DFT results

[LDA] ZrTa2C3 in I4/mmm, #139: density of states within about 0.2 eV of the Fermi level = 0.299 states/eV per atom
[PBE] L12 Zr3Al, at 2 GPa: density of states within about 0.2 eV of the Fermi level = 0.735 states/eV per atom, mean Fermi velocity = 3.304 10⁵ m/s
[r2SCAN] ZrCl2 in Fm-3m, #225: density of states within about 0.2 eV of the Fermi level = 1.892 states/eV per atom, mean Fermi velocity = 1.384 10⁵ m/s, Drude plasma energy (mean over directions) = 2.476 eV, resistivity times mean free path, ρλ (mean over directions) = 10.98 10⁻¹⁶ Ω m²
[PBEsol] LiPdGa2 in Fm-3m, #225, on the lattice of LiPdAl2: density of states within about 0.2 eV of the Fermi level = 0.214 states/eV per atom, mean Fermi velocity = 10.95 10⁵ m/s
[PBE] fcc Ir in Fm-3m, #225, +1.8% shear strain between [001] and [110]: density of states within about 0.2 eV of the Fermi level = 0.961 states/eV per atom, mean Fermi velocity = 7.547 10⁵ m/s, Drude plasma energy (mean over directions) = 10.41 eV, resistivity times mean free path, ρλ (mean over directions) = 3.727 10⁻¹⁶ Ω m², energy relative to the unstrained cell = 3.799 meV/atom, shear stress = 4.705 GPa; vs lab value: Ir (Fm-3m): product of resistivity and mean free path 3.8 10⁻¹⁶ Ω m² (film, 295 K, by Fuchs' model, Fuchs-Sondheimer fit of resistivity against thickness)
[PBE] fcc Al, at 3 GPa: density of states within about 0.2 eV of the Fermi level = 0.385 states/eV per atom, mean Fermi velocity = 14.89 10⁵ m/s, Drude plasma energy (mean over directions) = 12.44 eV, resistivity times mean free path, ρλ (mean over directions) = 5.002 10⁻¹⁶ Ω m²; vs lab value: Al (Fm-3m) at ambient pressure: plasma energy 15.3 eV (Drude fit to optical data), product of resistivity and mean free path 7.6 10⁻¹⁶ Ω m² (single crystal, by Fuchs' model, residual resistivity against thickness)
[LDA] RhPtAl2 in P4/mmm, #123: density of states within about 0.2 eV of the Fermi level = 0.393 states/eV per atom, mean Fermi velocity = 5.989 10⁵ m/s
[PBEsol] rutile OsO2, -1.5% biaxial strain in the (110) plane: density of states within about 0.2 eV of the Fermi level = 0.487 states/eV per atom, Drude plasma energy (mean over directions) = 3.569 eV, resistivity times mean free path, ρλ (mean over directions) = 14.16 10⁻¹⁶ Ω m², energy relative to the unstrained cell = 12.30 meV/atom, mean in-plane stress, positive in tension = -12.79 GPa
[r2SCAN] TiMoN in I-4m2, #119: density of states within about 0.2 eV of the Fermi level = 0.493 states/eV per atom, Drude plasma energy (mean over directions) = 3.002 eV, Drude plasma energy (in the basal plane) = 3.043 eV, Drude plasma energy (along c) = 2.920 eV, resistivity times mean free path, ρλ (mean over directions) = 18.37 10⁻¹⁶ Ω m², resistivity times mean free path, ρλ (in the basal plane) = 18.94 10⁻¹⁶ Ω m²
[PBEsol] 211 MAX phase Nb2AlC: density of states within about 0.2 eV of the Fermi level = 0.396 states/eV per atom
[r2SCAN] Ta3W3Al2 in R32, #155: density of states within about 0.2 eV of the Fermi level = 0.808 states/eV per atom, shear modulus (Hill average) = 93.40 GPa, Young's modulus (Hill average) = 245.5 GPa, elastic constant C11 = 344.5 GPa, elastic constant C12 = 145.3 GPa, elastic constant C13 = 165.4 GPa
[PBEsol] antiperovskite Sc3InC, on the lattice of Sc3AlC: density of states within about 0.2 eV of the Fermi level = 0.149 states/eV per atom
[PBEsol] CdIn2 in Fm-3m, #225: density of states within about 0.2 eV of the Fermi level = 0.381 states/eV per atom, mean Fermi velocity = 13.15 10⁵ m/s, shear modulus (Hill average) = 6.16 GPa, Young's modulus (Hill average) = 17.63 GPa, elastic constant C11 = 50.02 GPa, elastic constant C12 = 38.98 GPa
[PBE] D022 TaGa3: density of states within about 0.2 eV of the Fermi level = 0.218 states/eV per atom, mean Fermi velocity = 3.726 10⁵ m/s
[PBEsol] full-Heusler ScNi2In: density of states within about 0.2 eV of the Fermi level = 0.612 states/eV per atom, mean Fermi velocity = 4.894 10⁵ m/s, shear modulus (Hill average) = 58.48 GPa, Young's modulus (Hill average) = 153.3 GPa, elastic constant C11 = 184.0 GPa, elastic constant C12 = 110.5 GPa
[r2SCAN] rock-salt YSb: density of states within about 0.2 eV of the Fermi level = 0.110 states/eV per atom, Drude plasma energy (mean over directions) = 2.111 eV, resistivity times mean free path, ρλ (mean over directions) = 77.38 10⁻¹⁶ Ω m²
[r2SCAN] D022 TiAl3: density of states within about 0.2 eV of the Fermi level = 0.404 states/eV per atom, mean Fermi velocity = 4.999 10⁵ m/s, Drude plasma energy (mean over directions) = 4.412 eV, Drude plasma energy (in the basal plane) = 4.553 eV, Drude plasma energy (along c) = 4.113 eV, resistivity times mean free path, ρλ (mean over directions) = 14.35 10⁻¹⁶ Ω m²
[PBEsol] TaNbC in P3m1, #156: density of states within about 0.2 eV of the Fermi level = 0.301 states/eV per atom, shear modulus (Hill average) = 128.2 GPa, Young's modulus (Hill average) = 329.1 GPa, elastic constant C11 = 464.5 GPa, elastic constant C12 = 158.5 GPa, elastic constant C13 = 137.9 GPa
[vdW-DF2] Hf2TiNbN4 in I-4m2, #119: density of states within about 0.2 eV of the Fermi level = 0.439 states/eV per atom
[LDA] full-Heusler LiPd2Ge: density of states within about 0.2 eV of the Fermi level = 0.435 states/eV per atom, mean Fermi velocity = 7.284 10⁵ m/s
[PBE] β-SrSi2 in I41/amd, #141: density of states within about 0.2 eV of the Fermi level = 0.294 states/eV per atom
[r2SCAN] gamma-MoC: density of states within about 0.2 eV of the Fermi level = 0.195 states/eV per atom, mean Fermi velocity = 5.847 10⁵ m/s, Drude plasma energy (mean over directions) = 4.178 eV, Drude plasma energy (in the basal plane) = 4.363 eV, Drude plasma energy (along c) = 3.780 eV, resistivity times mean free path, ρλ (mean over directions) = 17.20 10⁻¹⁶ Ω m²
[r2SCAN] Li5Zr2 in R-3m, #166: density of states within about 0.2 eV of the Fermi level = 0.647 states/eV per atom, shear modulus (Hill average) = 13.01 GPa, Young's modulus (Hill average) = 33.17 GPa, elastic constant C11 = 46.74 GPa, elastic constant C12 = 14.34 GPa, elastic constant C13 = 12.32 GPa
[PBE] RuRh in P-3m1, #164: density of states within about 0.2 eV of the Fermi level = 1.009 states/eV per atom, mean Fermi velocity = 4.551 10⁵ m/s, Drude plasma energy (mean over directions) = 7.557 eV, Drude plasma energy (in the basal plane) = 8.012 eV, Drude plasma energy (along c) = 6.551 eV, resistivity times mean free path, ρλ (mean over directions) = 4.896 10⁻¹⁶ Ω m²
[PBE] antifluorite Mg2Sn in Fm-3m, #225, at 3 GPa (remark: doubtful): density of states within about 0.2 eV of the Fermi level = 0.067 states/eV per atom
[PBE] Pt in Fm-3m, #225: density of states within about 0.2 eV of the Fermi level = 1.883 states/eV per atom, mean Fermi velocity = 4.063 10⁵ m/s, Drude plasma energy (mean over directions) = 8.510 eV, resistivity times mean free path, ρλ (mean over directions) = 3.584 10⁻¹⁶ Ω m²; vs lab value: plasma energy 5.15 eV (fcc, optical)
[r2SCAN] Hf2TiC3 in P-3m1, #164: density of states within about 0.2 eV of the Fermi level = 0.126 states/eV per atom, shear modulus (Hill average) = 189.2 GPa, Young's modulus (Hill average) = 452.2 GPa, elastic constant C11 = 498.1 GPa, elastic constant C12 = 119.4 GPa, elastic constant C13 = 124.3 GPa
[r2SCAN] VC2 in P6/mmm, #191, on the lattice of VB2: density of states within about 0.2 eV of the Fermi level = 0.692 states/eV per atom, mean Fermi velocity = 5.019 10⁵ m/s, spin polarisation near the Fermi level = 37.80 %, largest spin moment on one atom = 0.646 μB
[r2SCAN] fcc Cu: density of states within about 0.2 eV of the Fermi level = 0.285 states/eV per atom, mean Fermi velocity = 11.42 10⁵ m/s, shear modulus (Hill average) = 57.67 GPa, Young's modulus (Hill average) = 154.8 GPa, elastic constant C11 = 201.9 GPa, elastic constant C12 = 144.7 GPa; vs lab value: shear modulus 44 GPa (approximate value), Young's modulus 120 GPa (hard drawn), C11 168.4 GPa (cubic, single crystal, 298 K), C12 122.1 GPa (single crystal, 298 K)
[PBE] δ-TiH2 in Fm-3m, #225: density of states within about 0.2 eV of the Fermi level = 0.587 states/eV per atom, mean Fermi velocity = 1.890 10⁵ m/s, Drude plasma energy (mean over directions) = 2.881 eV, resistivity times mean free path, ρλ (mean over directions) = 10.78 10⁻¹⁶ Ω m²
[PBE] NbRuPtCu in P4mm, #99: density of states within about 0.2 eV of the Fermi level = 0.326 states/eV per atom, mean Fermi velocity = 3.494 10⁵ m/s
[PBEsol] L12 PtCu3, at 12 GPa (remark: doubtful): density of states within about 0.2 eV of the Fermi level = 0.474 states/eV per atom, mean Fermi velocity = 5.106 10⁵ m/s